First-principles data

intermetallic Sc3Cu4Ga7 in C2/m; r²SCAN (remark: metallic, and in good metals electrons carry most of the heat); Pugh's ductility index (B/G) 1.71; v_l 5.34 km/s; transverse sound velocity 3.06 km/s; average sound velocity 3.40 km/s; Debye characteristic temperature 404 K; minimum lattice thermal conductivity 1.0 W m-1 K-1
CH8N3O4PS in C2/c; r²SCAN+rVV10; electron effective mass along c 1.1 m₀; electron m* (∥ b) 1.1 m₀
intermetallic ScPt in Cmcm; r²SCAN; mean atomic volume 19 Å³ per atom [measured: ScPt (Pm-3m): volume 17.45 Å³/atom (diffraction)]
Hf3SnN2 in P63/mmc; r²SCAN; abs. cross section per particle volume (small sphere in water, 400–700 nm) 15 μm²/μm³; abs. cross section per particle volume (small sphere in water, 700–1350 nm) 3.7 μm²/μm³